Calculated properties

| crystal | space group | case | functional | computed E_gap [eV] | experiment |
|---|---|---|---|---|---|
| ScBN2 | P-3m1 | - | PBE | 0.00 | - |
| MgAl2S4 | Fd-3m | ε_biax = +1% in the (001) plane | HSE06 | 3.40 | MgAl2S4 (Pnma): optical gap = 4.33 eV (at 13 K, by optical absorption, on a single crystal) |
| In3AlP4 | Amm2 | - | PBE+D3(BJ) | 0.93 | In3AlP4 (alloy, P63mc): band gap = 2.05 eV (nanostructure, 300 K, cathodoluminescence) |
| InGaNAs | R3m | +2.4% biaxial strain in the (0001) plane, other dimensions held | PBEsol | 0.00 | - |
| Cs2GeCl6 | Fm-3m | ε_biax = -0.75% in the (001) plane | PBE0@PBE | 4.23 | - |
| BiSb3Se4Te2 | Pm | - | HSE06@PBE | 0.59 | - |
| HfZrH4 | Fd-3m | - | PBEsol | 0.00 | - |
| CuPt-ordered AlGaAs2 | - | - | PBE | 0.67 | - |